First-principles data

Calculations on Mo3WO8 (Pm-3m) with HISS (remark: doubtful: the cells may be in different spin or electronic states, so their differences needn't come from the stated change) yield a Γ-point frequency of the computational cell's topmost phonon branch of 750.6 cm⁻¹.

With HSE06+D3(BJ), we obtain for ZrPtS3Se (Cm, #8) a theoretical Eg of 0.52 eV.

Calculations on Li3CuCl4 (I-42m, #121) with mBEEF yield a volume of 19.9 Å3/atom.

In experiments on unstrained Cu3Sn (Cmcm), the resistivity is 8.93 μΩ cm (polycrystal, 295 K, van der Pauw). Calculations on Cu3Sn (I4/mmm, #139) (on the lattice of Cu3Ge) with r2SCAN meta-GGA yield a room-temperature resistivity of 3.3 μΩ-cm.

Calculations on TaZrMn4 (F-43m) (on the lattice of HfZrMn4) with SevenNet-l3i5 (machine-learned potential) yield a lowest ω_opt(Γ) (< 0 if imaginary) of 107.9 cm⁻¹.

With PET-OMAD-S (machine-learned potential), we obtain for CaSnSSe (Pmm2, #25) a Hill-averaged shear modulus GH of 24.27 GPa, a Hill Young's modulus EH of 61.49 GPa, a Poisson's ratio νH in the Hill approximation of 0.267, a longitudinal wave speed cL in a polycrystal of 4.094 km/s, a polycrystalline shear wave velocity of 2.308 km/s and a θD from the mean sound velocity of 262.9 K.

With HSE06+BSE, we obtain for NS (P2_1/c, #14) (at 1.5 GPa) (remark: doubtful: a label or description may not fit the structure that was computed) a binding energy of the first direct exciton of 1.112 eV.

With r2SCAN meta-GGA, we obtain for InHfIr2 (I4/mmm) a volume of 16.9 Å3/atom.

With r2SCAN+rVV10, we obtain for HfZrAl (P6_3/mmc, #194) a heat of formation of -0.35 eV atom⁻¹.

With WC, we obtain for CdHgSeTe (R3m) a volume of 32.1 Å3/atom.

With HSE06 hybrid DFT, we obtain for B5N3PAs (Imm2, #44) (+0.75% shear strain between [001] and [100]) a lowest ω_opt(Γ) (< 0 if imaginary) of 184.4 cm⁻¹.

Calculations on MgHfIrTl (F-43m, #216) with DFT-LDA yield a lowest ω_opt(Γ) (< 0 if imaginary) of 126.0 cm⁻¹.